DFT results

With r2SCAN+U, we obtain for Ag23BaCdF48Ni7 (space group P-1) a maximum on-site magnetic moment of 1.69 Bohr magnetons, a net magnetization of 0.07 T and a FM stabilisation energy against the most favourable competing order of -45.2 meV per magnetic atom. With r2SCAN meta-GGA, we obtain for NiPd (space group Fd-3m) a maximum on-site magnetic moment of 0.92 Bohr magnetons, a net magnetization of 0.46 T, a Fermi-level spin polarization magnitude of 71 % and a FM stabilisation energy against the most favourable competing order of 69 meV per magnetic atom. Calculations on Y17Ga6CmO36 (space group Cm) with r2SCAN meta-GGA (remark: the magnetic order is undecided) yield a maximum on-site magnetic moment of 6.36 Bohr magnetons, a net magnetization of 0.10 T and a FM stabilisation energy against the most favourable competing order of 0.0 meV per magnetic atom. With r2SCAN+U, we obtain for GdFeO3-type lanthanum vanadium trioxide a maximum on-site magnetic moment of 1.47 Bohr magnetons and a FM stabilisation energy against the most favourable competing order of -24.5 meV per magnetic atom. Experiment gives it an ordered moment of 1.3 μB (distorted perovskite, for V, neutron scattering). Calculations on CaO4Re (space group I4_1/a) with r2SCAN meta-GGA yield a maximum on-site magnetic moment of 0.32 Bohr magnetons, a net magnetization of 0.00 T and a FM stabilisation energy against the most favourable competing order of -8.9 meV per magnetic atom. With r2SCAN meta-GGA, we obtain for Ni4Pt7 (space group P-1) a maximum on-site magnetic moment of 1.07 Bohr magnetons, a net magnetization of 0.48 T, a Fermi-level spin polarization magnitude of 53 % and a FM stabilisation energy against the most favourable competing order of 43 meV per magnetic atom. With r2SCAN meta-GGA, we obtain for Ca7Ag24CuF48 (space group Cm) a maximum on-site magnetic moment of 0.72 Bohr magnetons, a net magnetization of 0.06 T, a Fermi-level spin polarization magnitude of 100 % and a FM stabilisation energy against the most favourable competing order of -4.7 meV per magnetic atom. Calculations on Co6NSn2 (space group Fm-3m) with r2SCAN meta-GGA yield a maximum on-site magnetic moment of 0.85 Bohr magnetons, a net magnetization of 0.52 T, a Fermi-level spin polarization magnitude of 9 % and a FM stabilisation energy against the most favourable competing order of 6 meV per magnetic atom.